DFT results

Compound; Symmetry; Case; measured; Functional; Result
CCr2Sc2Si2; C2/m; +3% uniaxial strain along [001]; -; DFT (r2SCAN); "average DOS within approximately ±0.2 eV of the Fermi level 0.351 states/eV per atom; strain energy 6.478 meV per atom; uniaxial stress σ (positive in tension) 4.870 GPa"
HgPd5; C2/m; -; -; hybrid DFT (HSE06); cell volume per atom 15.8 Å^3/atom
KPuCO5; P63/mmc; -; -; DFT (PBEsol); theoretical band-gap energy 0.69 eV
CFe6Ge2; P-62m; -; -; PBEsol+DMFT; "max. long-lived d moment (PM state) 1.516 μB; highest instantaneous on-site magnetic moment of the d electrons 2.139 μB; quasi-particle mass in units of the bare band mass 3.336"
CdMgSe3Zn; P63mc; -; -; MACE-MPA-0 (machine-learned potential); lowest optical phonon frequency at Γ (imaginary shown as negative) 23.14 cm-1
Co4Au; I4/m; spins alternating (001) planes; -; DFT (PBEsol); "average DOS within approximately ±0.4 eV of the Fermi level 2.361 states/eV per atom; largest local spin magnetic moment μ_spin 0.000 μB; relative energy (reference: run with ferromagnetic initial moments) 244.2 meV per Co atom"
Ag6Ni; I4/mmm; -; -; PBEsol+DMFT; "max. long-lived d moment (PM state) 0.388 μB; highest instantaneous on-site magnetic moment of the d electrons 0.997 μB; quasi-particle mass in units of the bare band mass 1.724"
L10 RhV; -; at 9 GPa; RhV (P4/mmm) at ambient pressure: volume = 13.58 Å³/atom (diffraction); AM05; cell volume per atom 12.7 Å^3/atom